Crystal; Symmetry; System; Theory; Remark; Result; expt.
orthorhombic ordered Mg0.5Zn0.5O; Pmc21; -; HSE; -; calculated smallest valence-to-conduction band gap at the same k-point 3.815 eV; Mg0.5Zn0.5O (alloy, P63mc): band gap = 4.5 eV (film)
tetragonal BaSeO4; I41/amd; on the lattice of SrSeO4; GW (G0W0@HSE06); -; calculated smallest valence-to-conduction band gap at the same k-point 8.103 eV; -
hexagonal CsCaAt3; P63/mmc; -; HSE; -; calculated smallest valence-to-conduction band gap at the same k-point 3.578 eV; -
orthorhombic Ga5As3Se3; Pmm2; -; r²SCAN; -; calculated smallest valence-to-conduction band gap at the same k-point 0.910 eV; Ga2.5As1.5Se1.5 (alloy, sphalerite, F-43m): band gap = 1.6 eV (conductivity and Hall vs temperature)
rhombohedral PbZrO3; R-3c; -; GW (G0W0@HSE06); -; calculated smallest valence-to-conduction band gap at the same k-point 3.847 eV; -
rhombohedral CdGaPSe; R3m; -; B3PW91; -; calculated smallest valence-to-conduction band gap at the same k-point 1.801 eV; -
monoclinic ordered PtS1.5Se0.5; Pm; -; HSE; -; calculated smallest valence-to-conduction band gap at the same k-point 1.355 eV; -
tetragonal ordered Sn0.5Ge0.5S2; I-4; +4.5% biaxial strain in the (100) plane; sX-LDA; -; "calculated smallest valence-to-conduction band gap at the same k-point 2.687 eV; elastic strain energy 19.00 meV atom⁻¹; direction-averaged in-plane stress σip (positive for tension) 2.215 GPa"; -
tetragonal Sc6GaN7; I4/mmm; -; DD-RSH-CAM; -; calculated smallest valence-to-conduction band gap at the same k-point 1.232 eV; -
GeH3Cl; Cmc21; at 4.5 GPa; rVV10; -; calculated smallest valence-to-conduction band gap at the same k-point 4.248 eV; -
trigonal Na3BrF2; P-3m1; -; B1WC; -; calculated smallest valence-to-conduction band gap at the same k-point 3.869 eV; -
rhombohedral In2Al5As6P; R3m; -; GW (G0W0@HSE06); -; calculated smallest valence-to-conduction band gap at the same k-point 2.108 eV; -
trigonal TeAsF; P3m1; -; DFT-LDA; -; calculated smallest valence-to-conduction band gap at the same k-point 0.720 eV; -
triclinic CaMg3Ta2N6; P1; -; SCAN; -; calculated smallest valence-to-conduction band gap at the same k-point 3.465 eV; -
rhombohedral CsRb2Au3Sb2; R-3m; -; SCAN; -; calculated smallest valence-to-conduction band gap at the same k-point 1.289 eV; -
GaAl4PSb4; R3m; +2% biaxial strain in the (0001) plane; GGA-PBEsol; doubtful: the gap is so narrow that the bands may be crossed or inverted; calculated smallest valence-to-conduction band gap at the same k-point 0.093 eV; -